Task: estimate the HSE result for ZrSiC₂ in No. 186 (-0.75% biaxial strain in the (0001) plane).
Answer: a-axis length 3.277 Å, c 11.25 Å, theoretical density 4.549 g/cc, average nearest-neighbor distance ⟨d_NN⟩ 1.966 Å, minimum first-shell distance around C 1.892 Å and maximum first-shell C–neighbour separation r_max 2.104 Å

Task: estimate the r²SCAN result for InGaAl2O6 in R-3 (-0.5% uniaxial strain along [0001]).
Answer: a-axis length 5.085 Å, c 14.02 Å, theoretical density 5.309 g/cc, average nearest-neighbor distance ⟨d_NN⟩ 1.898 Å, minimum first-shell distance around Al 1.855 Å and maximum first-shell Al–neighbour separation r_max 2.039 Å

Q: What does HSE give for magnesium nickel oxide (MgNiO₂) in No. 141 (-1% biaxial strain in the (001) plane) (remark: not the ground state)?
A: The a-axis length is 4.153 Å, the c is 8.422 Å, the theoretical density is 5.260 g/cc, the average nearest-neighbor distance ⟨d_NN⟩ is 2.076 Å, the minimum first-shell distance around Ni is 2.076 Å and the maximum first-shell Ni–neighbour separation r_max is 2.110 Å.

Task: estimate the r²SCAN result for indium aluminum oxide (InAlO₃) in No. 160.
Answer: a-axis length 3.243 Å, c 17.94 Å, theoretical density 5.787 g/cc, average nearest-neighbor distance ⟨d_NN⟩ 1.936 Å, minimum first-shell distance around Al 1.872 Å and maximum first-shell Al–neighbour separation r_max 1.890 Å

Task: estimate the r2SCAN+D3(BJ) result for ordered Hf₀.₅Ti₀.₅Te₂ in No. 10 (at 6 GPa).
Answer: a-axis length 6.247 Å, unit-cell edge length b 3.730 Å, c 6.489 Å, theoretical density 8.090 g/cc, average nearest-neighbor distance ⟨d_NN⟩ 2.748 Å and minimum first-shell distance around Ti 2.730 Å
In experiments on Hf0.5Ti0.5Te2 (P2/m), c = 6.578 Å (X-ray diffraction, on the paper's own axes).

Task: estimate the r²SCAN result for ordered In₀.₄Al₀.₆P₀.₄Sb₀.₆ in No. 160.
Answer: a-axis length 4.280 Å, c 52.63 Å, theoretical density 4.402 g/cc, average nearest-neighbor distance ⟨d_NN⟩ 2.571 Å, minimum first-shell distance around Sb 2.639 Å and maximum first-shell Sb–neighbour separation r_max 2.808 Å

Q: What does rVV10 give for SnPt2Se6 in C2/m?
A: The a-axis length is 11.76 Å, the unit-cell edge length b is 3.834 Å, the c is 10.50 Å, the theoretical density is 7.445 g/cc, the average nearest-neighbor distance ⟨d_NN⟩ is 2.584 Å and the interaxial angle β in the conventional cell is 112.2 °.

Q: What does r2SCAN+rVV10 give for Pt₂SOTe₂ in No. 8?
A: The a-axis length is 6.482 Å, the unit-cell edge length b is 3.742 Å, the c is 9.228 Å, the theoretical density is 10.29 g/cc, the average nearest-neighbor distance ⟨d_NN⟩ is 2.470 Å and the average distance from O to its 3 nearest neighbors is 2.351 Å.

Task: estimate the r²SCAN result for AgBGeO4 in I-4.
Answer: a-axis length 4.872 Å, c 7.034 Å, theoretical density 5.078 g/cc and average nearest-neighbor distance ⟨d_NN⟩ 1.641 Å

Task: estimate the GGA-PBEsol result for CsRbIn2Cl6 in Cm (remark: doubtful).
Answer: a-axis length 15.06 Å

Task: estimate the r²SCAN result for ordered Cs₀.₅Rb₀.₅In₀.₅Ga₀.₅O₂ in No. 82.
Answer: a-axis length 6.054 Å, c 8.158 Å, theoretical density 5.186 g/cc, average nearest-neighbor distance ⟨d_NN⟩ 2.156 Å, minimum first-shell distance around Cs 2.944 Å and maximum first-shell Cs–neighbour separation r_max 2.944 Å

Task: estimate the r²SCAN result for copper scandium chloride (CuScCl₄) in No. 82 (remark: doubtful: two programs disagree under PBEsol).
Answer: a-axis length 5.511 Å